Task: estimate the r2SCAN meta-GGA result for an O-on-N substitution in La3B2N4 (space group Immm, No. 71) (1 in 16).
Answer: unit-cell parameter a 3.638 Å, lattice parameter b 6.411 Å, c-axis lattice parameter 10.98 Å, average nearest-neighbor distance at the doped site 1.474 Å and change in average atomic volume -0.201 %

Q: What does HSE06 hybrid DFT give for a Nb-on-Te substitution (3-fold site) in digallium pentatelluride (space group I4/m, No. 87) (1 in 20)?
A: The unit-cell parameter a is 8.062 Å, the c-axis lattice parameter is 6.735 Å, the mean dopant-site bond length (CN = 2) is 2.696 Å and the change in average atomic volume is -4.264 %.

Q: What does r2SCAN meta-GGA give for Pb5Sn2Se2Te5 (space group Cm, No. 8)?
A: The unit-cell parameter a is 7.816 Å and the lattice parameter b is 4.518 Å.

Task: estimate the r2SCAN meta-GGA result for Mn2PdAu3 (space group Cmmm, No. 65).
Answer: unit-cell parameter a 4.041 Å, lattice parameter b 12.33 Å and c-axis lattice parameter 3.928 Å

Task: estimate the r2SCAN meta-GGA result for a Zn-on-Ga substitution (site 5 of 6) in Ga6AlP5As2 (space group P1, No. 1) (1 in 12).
Answer: unit-cell parameter a 3.886 Å, lattice parameter b 6.741 Å, c-axis lattice parameter 11.74 Å, mean dopant-site bond length (CN = 4) 2.375 Å and change in average atomic volume -0.252 %

Task: estimate the r2SCAN+D3(BJ) result for BiInSb2Te6 (space group Pm, No. 6).
Answer: unit-cell parameter a 7.423 Å, lattice parameter b 4.301 Å, c-axis lattice parameter 10.58 Å, crystal density 6.726 g cm⁻³, average nearest-neighbor distance ⟨dNN⟩ 2.998 Å and interaxial angle β in the conventional cell 103.0 °

Q: What does DFT (PBEsol) give for Mo2FeB2 (space group P4/mbm)?
A: The unit-cell parameter a is 5.703 Å and the c-axis lattice parameter is 3.137 Å.
Measurements on it find a = 5.79, c = 3.146 Å (powder XRD).

Task: estimate the r2SCAN meta-GGA result for zinc diphosphide (space group Pna2_1, No. 33).
Answer: unit-cell parameter a 9.229 Å, lattice parameter b 5.108 Å, c-axis lattice parameter 5.004 Å, crystal density 3.585 g cm⁻³, average nearest-neighbor distance ⟨dNN⟩ 2.234 Å and shortest interatomic distance 2.176 Å
When ZnP2 (phase not stated) is measured, the density is 3.51 g/cm³.

Task: estimate the r2SCAN meta-GGA result for Cd substituting for Al in Ti2Al (space group I4/mmm) (1 in 9).
Answer: unit-cell parameter a 3.178 Å, c-axis lattice parameter 9.960 Å, mean dopant-site bond length (CN = 8) 2.828 Å and change in average atomic volume 1.150 %

Task: estimate the r2SCAN meta-GGA result for an Au-on-Pt substitution (site 2 of 4) in Hf2Pt9Zn (space group P4/mmm, No. 123) (1 in 18).
Answer: unit-cell parameter a 3.985 Å, c-axis lattice parameter 11.89 Å, mean dopant-site bond length (CN = 12) 2.855 Å and change in average atomic volume 0.663 %

Task: estimate the r2SCAN meta-GGA result for Hf3Cu2Zn3 (space group P-62m, No. 189).
Answer: unit-cell parameter a 6.569 Å and c-axis lattice parameter 3.570 Å

Task: estimate the r2SCAN meta-GGA result for a Ga-on-Pt substitution in BaPtCu (space group P-6m2, No. 187) (1 in 8).
Answer: unit-cell parameter a 4.360 Å, c-axis lattice parameter 4.531 Å, mean dopant-site bond length (CN = 3) 2.453 Å and change in average atomic volume 0.815 %

Task: estimate the r2SCAN meta-GGA result for Au substituting for Mg in Ca3MgO4 (space group Pmmm) (1 in 4).
Answer: unit-cell parameter a 3.293 Å, lattice parameter b 4.810 Å, c-axis lattice parameter 6.564 Å, mean dopant-site bond length (CN = 6) 2.451 Å and change in average atomic volume 1.957 %

Q: What does r2SCAN meta-GGA give for SrCaZnPAs (space group Cmc2_1, No. 36)?
A: The unit-cell parameter a is 4.222 Å, the lattice parameter b is 16.57 Å and the c-axis lattice parameter is 6.878 Å.

Q: What does r2SCAN meta-GGA give for MnCo3B2 (space group Fmm2)?
A: The unit-cell parameter a is 4.190 Å, the lattice parameter b is 7.174 Å, the c-axis lattice parameter is 7.082 Å, the crystal density is 7.904 g cm⁻³, the average nearest-neighbor distance ⟨dNN⟩ is 2.125 Å and the shortest interatomic distance is 2.095 Å.

Q: What does DFT (PBEsol) give for InGa7AsSb7 (space group R3m)?
A: The unit-cell parameter a is 4.319 Å and the c-axis lattice parameter is 84.77 Å.